Computed values

[r2SCAN+D3] trigonal CuScS2 in No. 156: cell volume per atom = 17.8 Å³ per atom; vs observed: volume 18.40 Å³/atom (diffraction)
[r2SCAN] monoclinic PdBF7 in No. 4: cell volume per atom = 14.5 Å³ per atom
[r2SCAN] monoclinic TlCr3V2S8 in No. 8: cell volume per atom = 18.6 Å³ per atom
[r2SCAN] hexagonal TmBS3 in No. 176: cell volume per atom = 21.8 Å³ per atom